{"formula": "BaCu2O4", "sg": "Fmmm", "xc": "r2SCAN+U", "elastic shear modulus [GPa]": 24, "Young modulus [GPa]": 65}
{"formula": "Ti2B2N", "sg": "R-3m", "case": "spin-orbit: if heavy", "xc": "r2SCAN meta-GGA", "r2SCAN resistivity of a square wire of width 8 nm at 300 K, including any spin-orbit correction [micro-ohm cm]": 22.0}
{"formula": "RbErHgCl6", "sg": "P312", "xc": "HSE06, on the structure from r2SCAN+rVV10, of the electrons alone, at long wavelengths", "birefringence at the HSE06 level": 0.103, "refractive index from the HSE06 hybrid functional": 1.655}
{"formula": "K5Na2Sr2Te3", "sg": "P-3m1", "xc": "r2SCAN+rVV10", "bulk modulus K [GPa]": 7}
{"formula": "ThZrTe6", "sg": "Pm", "xc": "r2SCAN+D4", "magnetic moment [μB per atom]": 0.0}
{"formula": "Ag2ZnO2", "sg": "P2_1/c", "xc": "Boltzmann equation in r2SCAN", "off-diagonal fraction κ_OD/κ_L at 300 K (BTE, r2SCAN) [%]": 13.00, "lattice thermal conductivity anisotropy ratio κ_max/κ_min at 300 K (BTE, r2SCAN)": 1.67, "smallest eigenvalue of the κ_L tensor at 300 K (r2SCAN-BTE) [W m-1 K-1]": 1.71, "mean ratio of phonon line width to phonon frequency at 300 K (DFT-BTE, r2SCAN) [%]": 2.50, "directionally averaged lattice thermal conductivity κ_L at 300 K from the r2SCAN phonon BTE [W m-1 K-1]": 2.24}
{"formula": "alpha-quartz GeO2", "sg": "P3_121", "xc": "r2SCAN meta-GGA", "r2SCAN-BTE phonon thermal conductivity at 300 K, maximised over all directions [W m-1 K-1]": 10.60}
{"formula": "HgCdS2", "sg": "P-4m2", "xc": "HSE06 hybrid DFT", "calculated direct band gap [eV]": 1.22}
{"formula": "CaAuSn", "sg": "F-43m", "xc": "r2SCAN meta-GGA", "V/N [Å³ per atom]": 26, "measured": "CaAuSn (Pnma): volume = 23.54 Å³/atom (diffraction)"}
{"formula": "LiBaMgInTe3", "sg": "R3m", "xc": "r2SCAN+rVV10", "V/N [Å³ per atom]": 34}
{"formula": "LiMo3O6", "sg": "P6_322", "xc": "r2SCAN meta-GGA", "theoretical density [g cm⁻³]": 5.77, "formation energy ΔE_cp relative to the most competing phases [meV/atom]": 95, "atomization energy per atom [eV/atom]": 5.55, "DOS at E_F [per eV per atom]": 0.36}
{"formula": "Ba5ZrNb3O13", "sg": "I4mm", "case": "spin-orbit: if heavy", "xc": "r2SCAN meta-GGA", "minimum eigenvalue of the electron-phonon resistivity tensor ρ_e-ph at 300 K [micro-ohm cm]": 20.35, "ratio of the resistivity along the least conductive direction to that along the most conductive": 19.70, "phonon contribution to the resistivity at 77 K from Ziman's formula with the r2SCAN functional and any spin-orbit coupling (SOC) correction [micro-ohm cm]": 2.00, "phonon-limited TCR at 300 K (r2SCAN, including any SOC correction) [% per K]": 0.473, "electron Drude lifetime τ_D at T = 300 K from r2SCAN, with spin–orbit correction if any [fs]": 18.3, "plasma frequency (r2SCAN, with any SOC correction) [eV]": 3.00}